First-principles data

rock-salt CaTe by DD-RSH-CAM with spin-orbit coupling => calculated VBM–CBM gap 2.4 eV [lab value: optical gap = 4.1 eV]
In3Se2S2 in R-3m, #166 by r2SCAN+rVV10 => E_form -0.7 eV/atom
MgV4Se8 in F-43m by time-dependent r2SCAN => TDDFT principal electron energy-loss peak position 19.9 eV
Sr3As4O12 in Im-3m, #229 by r2SCAN => RMS Fermi velocity vF,rms 9.26 10⁵ m/s, ωp (E ∥ a) 3.63 eV, ωp,b 3.63 eV, plasma frequency along the c axis 3.63 eV
CuAlTeSe in Cc, #9 by HSE06 => average volume per atom 25 Å3/atom
scheelite-type BaWO4 by r2SCAN => highest principal lattice thermal conductivity (LTC) at room temperature from an r2SCAN phonon BTE calculation 2.64 W/(m K)
Mn2Sc2O7 in Fd-3m, #227 by r2SCAN => average volume per atom 10 Å3/atom
InTe in P63/mmc, #194, temperature: 600, bands: hse06, carriers: holes, doping: 19 by phonons at Γ and the response to a field (r2SCAN+rVV10) => εs (AMSET input) 10.4, effective POP energy 21 meV
Hf2AlN MAX phase by HSE06 (remark: without scattering by electrons; metallic, and in good metals electrons carry most of the heat; the lattice part leaves out scattering by electrons, so may be too high) => r²SCAN Wiedemann-Franz electronic thermal conductivity κel at room temperature 40.00 W/(m K), 300 K lattice thermal conductivity (LTC) along a from the Peierls–Boltzmann equation using HSE06 32.92 W/(m K), lattice thermal conductivity κb at room temperature from HSE06 BTE calculations 32.92 W/(m K), HSE06 κph(300 K) along the crystallographic c axis from the Peierls–Boltzmann equation 16.65 W/(m K), Tr(κL)/3 of the isotope-pure crystal at room temperature from the phonon Boltzmann equation with HSE06 28.87 W/(m K), lattice thermal conductivity (LTC) along the highest-LTC direction, HSE06-BTE, 300 K 32.92 W/(m K)
ordered Mg0.25Cd0.25Zn0.5Te in I-4, #82 by HSE06 => calculated minimum direct band gap 2.22 eV, calculated Eg^SOC 1.92 eV, calculated density 5.10 g/cm^3, energy relative to competing phases 9 meV/atom
pyrochlore In2Ge2O7 by r2SCAN => κL along a at room temperature (BTE, r2SCAN) 2.62 W/(m K), phonon thermal conductivity along b at room temperature from r²SCAN Boltzmann transport calculations 2.62 W/(m K), c-axis phonon thermal conductivity κph at room temperature (Boltzmann transport equation, r²SCAN meta-GGA) 2.62 W/(m K), phonon mean free path at 50% cumulative lattice thermal conductivity at room temperature (BTE, r2SCAN) 6.6 nm, directionally averaged lattice thermal conductivity κl at room temperature for a monoisotopic composition (Peierls–Boltzmann equation, r2SCAN) 2.63 W/(m K), four-phonon contribution to the total scattering rate of heat-carrying phonons at room temperature (BTE, r2SCAN) 18.0 %
CsCdAsO4 in P21/m by r2SCAN => E_form -1.6 eV/atom